Computed values

Compound & Space group & Functional & Result & lab value \\
\hline
GaHg2AgSe2S2 & Cm & r2SCAN+rVV10 & shear modulus 14 GPa; Young's modulus (Y) 38 GPa & - \\
kesterite SnZnCuAgSe4 & - & DFT-HSE06 & theoretical minimum direct energy gap 0.79 eV; theoretical energy gap including spin-orbit interaction 0.71 eV & SnZnCuAgSe4 (alloy, I-4): band gap = 1.12 eV (film) \\